According to r2SCAN meta-GGA, Rh₈HfMg₃ (P3m1, No. 156) has a ΔE_f of -0.42 eV/atom.
At the rev-vdW-DF2 level, ZrS₃ (P2₁/m, No. 11) (-2.25% uniaxial strain along [001], other dimensions held) shows a hole conductivity effective mass (directional harmonic mean) of 0.662 m0, a total energy per atom referenced to zero strain of 2.111 meV atom⁻¹ and a uniaxial stress (tension positive) of -1.363 GPa. Measurements on unstrained ZrS3 (P21/m) find a hole mass of 0.49 m_e (along a, nano-ARPES).
At the r2SCAN meta-GGA level, Ru3Al2Si (Cmmm) (+3% biaxial strain in the (100) plane) shows a unit-cell edge length a of 4.096 Å, a b-axis length of 12.89 Å, a c-axis length of 3.040 Å, a crystal density of 7.969 g/cc, an avg. NN distance r_NN of 2.553 Å and a shortest center-to-vertex distance in the Si coordination polyhedron of 2.551 Å.
At the r2SCAN meta-GGA level, MnCdO₃ (I4/mcm, No. 140) (remark: not the ground state) shows a net magnetization of 0.60 μB per atom.
According to SevenNet-l3i5 (machine-learned potential), IrSr₆O (P-31m, No. 162) has a bulk modulus K of 27 GPa.
At the r2SCAN meta-GGA level, Au₂B₂S₂TeSe (C2, No. 5) shows a ΔE_f of -0.04 eV/atom.
According to PET-OMAD-S (machine-learned potential), Pb₃Au₄La (P4/mmm, No. 123) has a lowest ω_opt(Γ) (< 0 if imaginary) of -34.67 cm⁻¹.
According to OFR2, Pb₂AgAu₈ (C2/m, No. 12) has a density of states within about 0.4 eV of the Fermi energy of 0.324 states/eV per atom.
At the SevenNet-0 (machine-learned potential) level, NiAg₂GeSe₄ (Pmn2₁, No. 31) shows a G_VRH of 9.50 GPa, an aggregate Young's modulus Y (VRH) of 26.71 GPa, a Poisson's ratio ν_H in the Hill approximation of 0.406, a polycrystalline P-wave velocity of 3.280 km s⁻¹, a transverse sound velocity v_t of the polycrystalline aggregate of 1.305 km s⁻¹ and a Θ_D (elastic) of 151.2 K.
At the HSE03 level, SnY₄AsS₂ (P2/m, No. 10) (on the lattice of Y4SnSbS2) shows a density of states within about 0.2 eV of the Fermi energy of 0.279 states/eV per atom.
According to PET-MAD-S 1.6 (machine-learned potential), Bi₂PbS₄ (Cmcm, No. 63) has a G_VRH of 18.23 GPa, an aggregate Young's modulus Y (VRH) of 48.34 GPa, a Poisson's ratio ν_H in the Hill approximation of 0.326, a polycrystalline P-wave velocity of 3.233 km s⁻¹, a transverse sound velocity v_t of the polycrystalline aggregate of 1.643 km s⁻¹ and a Θ_D (elastic) of 184.0 K.
At the TPSS level, Al₂GaIn₃As₆ (Cm, No. 8) shows a theoretical lowest direct band-gap energy E_dir of 0.416 eV.